compound & symmetry & theory & RPA atomic volume [Å3/atom] & lab value \\
\hline
monoclinic Re2Ru3Os2Ir5 & Pm & the RPA on the volume (on r²SCAN's orbitals) & 14.05 & - \\
monoclinic Li5AsO & C2/m & the RPA on the volume (on r²SCAN's orbitals) & 12.28 & - \\
U2ZnGa3 & P63/mmc & the RPA on the volume (on r²SCAN's orbitals) & 17.92 & - \\
orthorhombic B14Se5 & Cmcm & the RPA on the volume (on r²SCAN's orbitals) & 12.87 & - \\
tetragonal AlPO4 & I-4 & the RPA on the volume (on r²SCAN's orbitals) & 15.44 & volume = 12.94 Å³/atom (diffraction) \\
CaCo2AlSi2 & Amm2 & the RPA on the volume (on r²SCAN's orbitals) & 15.23 & - \\
orthorhombic Ta2NiH3 & Pna21 & the RPA on the volume (on r²SCAN's orbitals) & 8.78 & - \\